DFT results

revPBE gives K2AgSbS4 (No. 70) a mean atomic volume of 32.8 Å^3/atom. In experiments on K2AgSbS4 (Pnn2), the volume is 27.04 Å³/atom (diffraction).
AM05 gives PbCuO2 (No. 123) a mean atomic volume of 13.4 Å^3/atom.
PBE+U gives Eu2Zn3Ge (Pmc21) a mean atomic volume of 23.0 Å^3/atom.
DFT (LDA) gives rock-salt mercury oxide a mean atomic volume of 13.7 Å^3/atom. When HgO (Imm2) is measured, the volume is 16.13 Å³/atom (diffraction).
DFT-PBEsol gives TaNb3O8 (No. 65) (+2% isotropic strain within the (001) plane) a mean atomic volume of 11.9 Å^3/atom.
PBE+D3(BJ) predicts that WMoS2Se2 (No. 187) (+1% isotropic strain within the (0001) plane) has a mean atomic volume of 18.8 Å^3/atom.
vdW-DF-cx predicts that MgHgSe2 (No. 156) (uniaxial [1-100] strain of -0.75%) has a mean atomic volume of 28.6 Å^3/atom.
PET-OMat-S (machine-learned potential) gives HfZrSe4 (No. 119) (+1.5% isotropic strain within the (001) plane) a mean atomic volume of 27.6 Å^3/atom.
AM05 gives rorisite (CaFCl) (+3.6% isotropic strain within the (100) plane) a mean atomic volume of 17.9 Å^3/atom. As measured, unstrained CaFCl (P4/nmm) has a volume of 17.23 Å³/atom (diffraction).
WC predicts that BiP6 (No. 12) has a mean atomic volume of 18.8 Å^3/atom.
DFT (LDA) predicts that In4GaP4As (No. 44) has a mean atomic volume of 24.3 Å^3/atom.
DFT-PBEsol predicts that CoAg (P63/mmc) (no spin) has a mean atomic volume of 13.4 Å^3/atom.